Computed values

K2NaYF6 double perovskite was studied in GGA-PBE, where its Poisson's ratio (Voigt–Reuss–Hill average) equals 0.278, its aggregate compressional wave velocity V_P equals 4.561 km/s, its transverse acoustic velocity v_T in polycrystalline form equals 2.529 km/s and its θ_D from elastic constants equals 322.8 K. rhombohedral MnCoS2 (R-3m) was studied in PET-OMat-S (machine-learned potential), where its V/N equals 14.8 Å³ per atom. Within GW (G₀W₀@PBE), orthorhombic ordered Ba0.5Sr0.5TiO3 (Amm2) is found to have a calculated band gap of 3.40 eV. In experiments on Ba0.5Sr0.5TiO3 (alloy, Pm-3m), the optical gap is 3.05 eV (film, spin-coated at 5500 rpm on Si, annealed at 850 C, Tauc plot from reflectance). Within MACE-MPA-0 (machine-learned potential), InLiO (P4/mmm) (+1% biaxial strain in the (001) plane) is found to have a lowest zone-center optical phonon frequency (negative if imaginary) of 79.17 cm^-1. Within GGA-PBEsol, hexagonal PdO (P6_3mc) is found to have a V/N of 11.9 Å³ per atom. Experimentally, PdO (P42/mmc) has a volume of 12.23 Å³/atom (diffraction). Ag was studied in r²SCAN, where its Fermi velocity averaged over the Fermi surface equals 14.66 10⁵ m/s, its G_Hill equals 30.46 GPa, its polycrystalline Young's modulus (Hill) equals 83.36 GPa, its C11 equals 126.9 GPa, its C12 equals 94.58 GPa and its C44 equals 46.54 GPa. As measured, it has a shear modulus of 27 GPa (approximate), a Young's modulus of 75.8 GPa (298 K), a C11 of 120 GPa (fcc, single crystal, 298 K), a C12 of 89.7 GPa (single crystal, 293 K, isothermal) and a C44 of 46.1 GPa (fcc, 298 K). rhombohedral ordered Cd0.75Zn0.25S0.5Se0.5 (R3m) ((11-20)-plane biaxial strain: +1.5%) was studied in GGA-PBEsol, where its average electron effective mass equals 0.07 m_e. trigonal ordered In0.5Al0.5Sb (P3m1) was studied in GGA-PBEsol, where its bulk elastic modulus equals 48 GPa. Fe3Co2 (I4/mmm) (+1.5% biaxial strain in the (001) plane) was studied in GGA-PBEsol, where its DOS near E_F (about ±0.2 eV) equals 0.689 states/eV per atom, its DOS spin polarization near E_F equals -57.43 %, its highest spin moment of any atom equals 2.716 Bohr magnetons, its strain-induced change in total energy equals 4.149 meV/atom and its average in-plane normal stress (+ tensile, − compressive) equals 4.229 GPa. Within GGA-PBE, monoclinic NbHfGa6 (C2/m) (lattice parameters set to NbVGa6 values) is found to have a DOS near E_F (about ±0.2 eV) of 0.217 states/eV per atom. orthorhombic MgCd2S3 (Imm2) was studied in GGA-PBEsol, where its harmonic average of the effective mass of holes over crystal directions equals 0.443 m_e. Within PBE+D3(BJ), chalcopyrite CuAlS2 (I-42d) (+3% uniaxial strain along [100]) is found to have an average electron effective mass of 0.20 m_e. Measurements on unstrained CuAlS2 (I-42d) find an electron mass of 0.12 m_e (single crystal, exciton reflectivity analysis). trigonal SnSi4C (P3m1) was studied in DFT-LDA (remark: doubtful: it includes the strain energy of another functional's geometry), where its ΔH_f equals 0.49 eV per atom. α-cristobalite-like CO2 (P4_12_12) ((001)-plane biaxial strain: -1.2%) was studied in GGA-PBEsol, where its V/N equals 7.4 Å³ per atom. In the lab, unstrained CO2 (Pa-3) shows a volume of 14.82 Å³/atom (150 K, diffraction). An isolated sheet of ordered W0.5Mo0.5O3 was studied in PBE+U (remark: doubtful), where its ionisation energy equals 8.79 eV. trigonal ordered WS0.5SeTe0.5 (P3m1) (22% unlike-species pairs, P3m1 ordering) was studied in r2SCAN+D3(BJ) (remark: doubtful: a label or description may not fit the structure that was computed), where its calculated band gap equals 0.62 eV. Within GGA-PBEsol, trigonal InBPAs (P3m1) is found to have a mass density of 5.040 g/cc, a mean nearest-neighbor separation of 2.148 Å, a unit cell dimension a of 3.712 Å, a unit-cell parameter c of 6.393 Å and a ⟨d⟩ from the B site to its 4 NNs of 2.168 Å. orthorhombic ordered ZnSe0.5Te0.5 (C222) (lattice parameters set to Mn2SeTe values) was studied in GGA-PBEsol, where its mean nearest-neighbor separation equals 2.525 Å and its ⟨d⟩ from the Zn site to its 4 NNs equals 2.555 Å. monoclinic ordered PbS0.5Se0.25Te0.25 (Pm) (under biaxial strain of +2.25% in the (100) plane, other dimensions fixed) was studied in r2SCAN+rVV10, where its average electron effective mass equals 0.30 m_e. trigonal ordered TiTa0.5Nb0.5Co4 (P3m1) was studied in PET-OMat-S (machine-learned potential), where its G_Hill equals 89.04 GPa, its polycrystalline Young's modulus (Hill) equals 230.7 GPa, its C11 equals 342.0 GPa, its C12 equals 125.9 GPa, its C13 equals 107.6 GPa and its C33 equals 324.9 GPa. rock-salt CsF (Fm-3m) was studied in rSCAN, where its calculated E_g^dir equals 6.184 eV. In2ScGa2AlN6 (Cm) was studied in GGA-PBEsol, where its average electron effective mass equals 0.20 m_e. InGaAlAs3 (P3m1) was studied in PET-OMat-S (machine-learned potential), where its ΔH_f equals -0.32 eV per atom. Within GGA-PBEsol, hexagonal WC (P-6m2) is found to have a V/N of 10.3 Å³ per atom. Experimentally, it has a volume of 10.38 Å³/atom (diffraction). Within GGA-PBEsol, rhombohedral Ga2SbBr (R-3m) (lattice parameters set to Ga2SbCl values) is found to have a DOS near E_F (about ±0.2 eV) of 0.508 states/eV per atom and a Fermi velocity averaged over the Fermi surface of 6.088 10⁵ m/s. trigonal ordered Cd0.5Zn0.5S0.5Se0.5 (P3m1) was studied in GW (G₀W₀@PBE), where its calculated E_g^dir equals 1.564 eV. Measurements on Cd0.5Zn0.5S0.5Se0.5 (wurtzite, P63mc) find a band gap of 2.45 eV (film, 300 K, optical transmission). PbCdTe2 (P-4m2) was studied in PET-MAD-S 1.6 (machine-learned potential) (remark: without LO-TO splitting), where its highest Γ-point phonon frequency equals 129 cm^-1. Within r²SCAN, an isolated sheet of B2PN (biaxial strain ε_∥ = -1.5%) is found to have an E_vac − E_CBM of 2.88 eV. Within GGA-PBEsol, Cu is found to have a DOS near E_F (about ±0.2 eV) of 0.296 states/eV per atom, a Fermi velocity averaged over the Fermi surface of 10.99 10⁵ m/s, a G_Hill of 58.81 GPa, a polycrystalline Young's modulus (Hill) of 157.7 GPa, a C11 of 205.5 GPa and a C12 of 145.5 GPa. Experimentally, it has a shear modulus of 44.1 GPa (291 K), a Young's modulus of 124 GPa (fcc), a C11 of 176.2 GPa (single crystal, extrapolated to 0 K) and a C12 of 121.4 GPa (cubic, single crystal, 298 K). tetragonal TiNbRu2 (P4/mmm) was studied in MACE-MPA-0 (machine-learned potential), where its V/N equals 15.3 Å³ per atom. trigonal Mn2NiS2Se (P3m1) ((11-20)-plane biaxial strain: +1%) was studied in GGA-PBEsol (remark: doubtful), where its magnetic moment per atom equals 1.24 μB per atom. Within PBE+D3(BJ), BiSb3Te6 (Cm) (+1% biaxial strain in the (001) plane) is found to have a V/N of 31.5 Å³ per atom.